DFT results

Compound, Space group, Case, Theory, Remark, Result, experiment
Mg₆O₄SeS, "P-3m1, #164", -, PBEsol, -, density of states within about 0.4 eV of the Fermi level 0.047 states/eV per atom, -
Al₂NP, "R3m, #160", "Ge atom occupying a P lattice site (Ge_P), 7.69% Ge substitution", HSE06, -, largest spin moment on one atom 0.185 μB, -
GeBiSbTe₄, "R3m, #160", -, GLLB-SC, -, calculated smallest direct gap 0.718 eV, "GeBiSbTe4 (trigonal, R-3m): band gap 0.2 eV"
NiSi, -, "(001) film, about 11 Å thick, with Pd for the outermost Ni", PBEsol, -, density of states within about 0.2 eV of the Fermi level 0.321 states/eV per atom, -
Zn4SeS3, P-43m, -, PET-MAD-S 1.6 (machine-learned potential), -, volume 20 Å³/atom, -
H₄FeMnO₄, "P2/m, #10", "freestanding sheet, number of layers: 2", HSE06, not the ground state, electron affinity 1.0 eV, -
Hf₂ZrTiO₈, "C222, #21", -, PBE, -, mean distance from Ti to its 6 nearest neighbours 1.999 Å, -
Y₂TaNbO₈, "C2, #5", "Br atom occupying an O lattice site (Br_O) (site 1 of 4), 1 out of 16", LDA, -, net spin moment of the cell 1.001 μB; largest spin moment on one atom 0.667 μB, -
Sb₂SeTe₂, "Pm, #6", -, PBE+D3(BJ), -, mean spacing of the layers 9.790 Å, -
ZrTiO4, Pmn21, -, PBEsol, -, calculated band gap 3.4 eV, "ZrTiO4 (alloy, Pbcn): band gap 3.65 eV (diffuse reflectance at room temperature)"
vacancy-ordered double perovskite Rb₂TeCl₆, "Fm-3m, #225", "(111) slab, slab thickness = 18.3 Å", r²SCAN, -, electron affinity 3.4 eV, -
θ-Al₂O₃, -, "neutral Al vacancy defect (Vac_Al) (4-fold site), supercell of 30 atoms", PBEsol, -, net spin moment of the cell 2.999 μB; largest spin moment on one atom 0.613 μB, -